| Formula | Symmetry | System | Functional | Remark | Result | experiment |
|---|---|---|---|---|---|---|
| MgGeO3 | P21/m | -1.5% uniaxial strain along [010] | MACE-MPA-0+D3(BJ) (machine-learned potential) | - | volume per atom 12.1 Å³/atom | unstrained MgGeO3 (C2/c): volume 10.88 Å³/atom (293 K, diffraction) |
| CuGePSe | R3m | -0.75% biaxial strain in the (10-10) plane | r2SCAN-L | - | average DOS within approximately ±0.2 eV of the Fermi level 0.150 states/eV per atom | - |
| ZnMg5Se3Te3 | P3m1 | - | HSE | - | computed minimum vertical band gap 2.526 eV; directionally averaged hole effective mass (harmonic mean) 0.385 m_0 | - |
| PbCsBr3 | Cmcm | -1% uniaxial strain along [100] | N12 | - | computed minimum vertical band gap 2.961 eV | - |
| Ti2W2STe7 | P3m1 | - | rev-vdW-DF2 | - | volume per atom 25.1 Å³/atom | - |
| Hg3Pb2SSe4 | R3m | - | MACE-MPA-0 (machine-learned potential) | doubtful: the cells may differ in a second way, such as a distortion that only some of them made, so their differences needn't come from the stated change | volume per atom 30.7 Å³/atom | - |
| Sn2Al2TeSe | P2/m | - | optB88-vdW | - | computed energy gap 0.00 eV | - |
| C5H8S3 | C2/c | - | optB88-vdW | - | computed energy gap 2.24 eV | - |